Calculated properties

Compound  Space group  Case  Functional  Result  lab value
TaAu₃Zn₂  P4/mmm  -  PBEsol  cell volume per atom 15.9 Å³/atom  -
TaW₂  Fd-3m  -  LDA  near-Fermi-level density of states (DOS, window half-width ≈ 0.4 eV) 0.921 states/eV per atom  -
Hf₄Ir₃Rh₃  Cmme  2:2 superlattice  r2SCAN  average distance d_avg from Ir to the 14 nearest atoms 2.985 angstrom  -
AgAuAl₂S₄  P3m1  1:1 superlattice  RPA@r²SCAN  formation enthalpy -0.88 eV/atom  -
LiHg2InSe2S2  C2  1 + 1 superlattice  MACE-MPA-0 (machine-learned potential)  K0 36 GPa  -
V₂RuPt  Pmmm  1:1 superlattice  r2SCAN  near-Fermi-level density of states (DOS, window half-width ≈ 0.4 eV) 1.115 states/eV per atom  -
CaRhGeN  P4/nmm  -  PET-OMat-S (machine-learned potential)  elastic stiffness c44 52.48 GPa; highest Γ-point phonon frequency of the simulation cell 784.8 cm^-1; Poisson's ratio (Voigt–Reuss–Hill average) 0.309; longitudinal wave speed cL in a polycrystal 5.423 km/s; vt (polycrystal) 2.849 km/s; Debye temperature from elastic constants 369.3 K  -
cubic tantalum carbide  -  -  r2SCAN  lattice parameter a 4.462 angstrom; mass density 14.43 g cm⁻³; average nearest-neighbor distance ⟨dNN⟩ 2.231 angstrom; average distance d_avg from Ta to the 6 nearest atoms 2.231 angstrom  a = 4.45 Å, density = 14.48 g/cm³ (theoretical (fully dense))
zinc-blende ZnSe  F-43m  -  HSE06  computed Eg 2.33 eV  band gap = 2.7 eV (bulk)
TaCoNiSi3  R3m  -  r2SCAN  cell volume per atom 13.9 Å³/atom  -
Hf₆FeSe₂  P-62m  -  SCAN+rVV10  near-Fermi-level density of states (DOS, window half-width ≈ 0.4 eV) 0.612 states/eV per atom  -
scheelite-type calcium selenate  -  -  r2SCAN  mass density 4.068 g cm⁻³; average nearest-neighbor distance ⟨dNN⟩ 1.788 angstrom; lattice parameter a 5.069 angstrom; c lattice constant 11.63 angstrom; average distance d_avg from Se to the 4 nearest atoms 1.656 angstrom  density = 3.93 g/cm³ (tetragonal), a = 5.048, c = 11.664 Å (synchrotron X-ray powder diffraction)
Ti2Ir2SiGe  Pmn21  -  SevenNet-l3i5 (machine-learned potential)  cell volume per atom 15.2 Å³/atom  -
CsKRbAu₃As₂  R-3m  2:2 superlattice  HSE06  cell volume per atom 31.0 Å³/atom  -
orthorhombic nickel germanide  -  -  r2SCAN  cell volume per atom 13.3 Å³/atom  volume = 13.40 Å³/atom (diffraction)
Ir₄In₃Pb₃  P2/m  1:1 superlattice  LAK  computed Eg 0.00 eV  -